Simulation summary

Compound	Symmetry	Case	Functional	Remark	Result	expt.
KCaZrTaO6	F-43m	-	PBEsol	doubtful	direction-averaged hole mass m_h (harmonic mean) 1.380 m_0	-
TiSn2SiO8	P3m1	pressurized to 3 GPa	PBEsol	-	direction-averaged hole mass m_h (harmonic mean) 3.061 m_0	-
Na6AsPO8	P23	at 5 GPa	PBEsol	doubtful	direction-averaged hole mass m_h (harmonic mean) 4.085 m_0	-
InAl2B2N5	R3m	-	PBEsol	-	direction-averaged hole mass m_h (harmonic mean) 0.667 m_0	-
Pb2ZnSSe2	I-4m2	-	PBE	-	direction-averaged hole mass m_h (harmonic mean) 0.592 m_0	-
WMo3S6Se2	Cm	pressurized to 4 GPa	PBE	-	direction-averaged hole mass m_h (harmonic mean) 0.661 m_0	-
barium aluminum tantalate (Ba2AlTaO6)	P4/mmm	-1% equibiaxial strain in (100)	PBEsol	doubtful	direction-averaged hole mass m_h (harmonic mean) 1.371 m_0	-
Ge4SSe7	C2	+0.5% equibiaxial strain in (010)	PBE	doubtful	direction-averaged hole mass m_h (harmonic mean) 0.538 m_0	-
SnGeSeTe	R3m	+2.25% shear deformation between [0001] and [1-100]	PBEsol	doubtful: the gap is so narrow that the bands may be inverted	direction-averaged hole mass m_h (harmonic mean) 0.136 m_0	-
HfWO5	Pmn21	-	r²SCAN	doubtful	direction-averaged hole mass m_h (harmonic mean) 1.524 m_0	-
platinum ditelluride (PtTe2)	-	ultrathin sheet	r²SCAN	-	direction-averaged hole mass m_h (harmonic mean) 0.460 m_0	-
yttrium tantalate (YTaO4)	Cmmm	-	LAK	-	direction-averaged hole mass m_h (harmonic mean) 2.326 m_0	-
LaTi2TaO8	I-4m2	-	PBE	-	direction-averaged hole mass m_h (harmonic mean) 1.362 m_0; G_H 52.59 GPa; polycrystalline Young's modulus (Hill) 142.9 GPa; elastic modulus C11 295.4 GPa; elastic modulus C12 72.38 GPa	-
MgGeO3	I4/mcm	at 10 GPa	PBE	doubtful	direction-averaged hole mass m_h (harmonic mean) 2.025 m_0	-
WZ indium phosphide	-	-	PBE+D3	-	direction-averaged hole mass m_h (harmonic mean) 0.155 m_0	InP (P63mc): hole mass = 0.25 m_e (nanostructure, in the basal plane, magneto-photoluminescence up to 29 T)
Pb2ZnS2Se	Cm	-	PBE	doubtful: the cell's symmetry or starting geometry may have kept it from a lower structure	direction-averaged hole mass m_h (harmonic mean) 0.440 m_0	-
Cd2Zn2S3Se	P3m1	-	PBEsol	-	direction-averaged hole mass m_h (harmonic mean) 0.381 m_0	-
Ga2PAs	Cm	-	PBEsol	-	direction-averaged hole mass m_h (harmonic mean) 0.156 m_0	-
NaLaHfSnO6	F-43m	-	r²SCAN	doubtful	direction-averaged hole mass m_h (harmonic mean) 1.401 m_0	-
gallium telluride (GaTe)	-	ultrathin sheet	PBEsol+D3	-	direction-averaged hole mass m_h (harmonic mean) 0.322 m_0	-
NaAuC2N2	R-3	+1% biaxial strain in the (0001) plane	r²SCAN	doubtful	direction-averaged hole mass m_h (harmonic mean) 0.459 m_0	-
Y2ZnP2Br2	R3m	-	r²SCAN	doubtful	direction-averaged hole mass m_h (harmonic mean) 2.253 m_0	-
Ge2N2O	Cmc21	-	PBE	-	direction-averaged hole mass m_h (harmonic mean) 1.522 m_0	-
2H-tungsten diselenide	P6_3/mmc	+3% shear deformation between [1-100] and [0001]	GFN1-xTB (tight binding)	-	direction-averaged hole mass m_h (harmonic mean) 0.772 m_0; energy relative to the unstrained structure 0.871 meV atom⁻¹; shearing stress (τ) 0.469 GPa	WSe2 (2H (Bernal-stacked) bilayer, P63/mmc): hole mass = 0.38 m_e (few layers, 2 layers, scanning SET compressibility)
HfZrTiO6	P3m1	-	PBE	-	direction-averaged hole mass m_h (harmonic mean) 0.709 m_0	-
Ga2GeSiO7	Cm	-	PBEsol	doubtful	direction-averaged hole mass m_h (harmonic mean) 2.067 m_0	-
Cu2ScAlO4	C2/m	-	PBEsol+U	doubtful	direction-averaged hole mass m_h (harmonic mean) 3.323 m_0	-
LaScTa2O8	Cm	-1% uniaxial strain along [100]	BLYP	doubtful	direction-averaged hole mass m_h (harmonic mean) 3.889 m_0	-
Zn6S5Se	P3m1	-0.75% biaxial strain in the (0001) plane	PBEsol	-	direction-averaged hole mass m_h (harmonic mean) 0.403 m_0; energy relative to the unstrained structure 1.249 meV atom⁻¹; average in-plane normal stress (+ tensile, − compressive) -1.167 GPa	-
zirconium titanate (ZrTiO4)	P4/nbm	-	PBE	doubtful	direction-averaged hole mass m_h (harmonic mean) 2.886 m_0	-
orthorhombic silicon disulfide	-	pressurized to 8 GPa	r²SCAN	-	direction-averaged hole mass m_h (harmonic mean) 0.833 m_0	-
Al2TaNbO8	Cm	-	LDA	doubtful	direction-averaged hole mass m_h (harmonic mean) 1.285 m_0	-